DFT results

1. trigonal InAl2N3 (P3m1): PBE+rVV10L calculated band-gap energy 1.2 eV
2. cubic SrCl2, biaxial ε∥ = +2%, (001) plane: LDA calculated band-gap energy 5.0 eV; vs experimental value: unstrained SrCl2 (Fm-3m): band gap = 7.5 eV (Cl K and L2)
3. antiperovskite Na3OCl, biaxial ε∥ = +0.5%, (001) plane: optB86b-vdW calculated band-gap energy 2.1 eV
4. trigonal InGa2P2As (P3m1): HSE06@PBE calculated band-gap energy 1.4 eV
5. dolomite CaMgC2O6, biaxial ε∥ = -1%, (0001) plane: HSE06@PBE calculated band-gap energy 7.3 eV
6. cubic PbSn2 (Fm-3m): PBE+SOC calculated band-gap energy 0.0 eV
7. CsCl-type LaCd (Pm-3m), at p = 2 GPa: LDA calculated band-gap energy 0.0 eV
8. hexagonal VNbC2 (P-6m2): PBE calculated band-gap energy 0.0 eV
9. cubic TiWCuNi (F-43m): PBEsol calculated band-gap energy 0.0 eV
10. cubic Na2MoO4: RPBE calculated band-gap energy 4.3 eV; vs experimental value: optical gap = 4.57 eV (absorption edge from [F(R)hv]^2 plot, UV-Vis diffuse reflectance)
11. tetragonal RhO2 (P42/mnm), at p = 6 GPa: PBEsol calculated band-gap energy 0.0 eV
12. cubic CaSnF6 (Fm-3m), keeping the CaPbF6 lattice: GLLB-SC calculated band-gap energy 10.0 eV
13. hexagonal HfWRuC (P-6m2), keeping the HfWAlC lattice: PBE calculated band-gap energy 0.0 eV
14. α-MgH2, -0.5% [110] uniaxial strain: PBE0 calculated band-gap energy 5.5 eV
15. tetragonal AlBAs2 (P-4m2): GW (G0W0 from PBE) calculated band-gap energy 1.2 eV
16. rock-salt NaF (Fm-3m), at 3 GPa: mBJ calculated band-gap energy 11.3 eV; vs experimental value: NaF (Fm-3m) at ambient pressure: band gap = 11.5 eV (approximate value)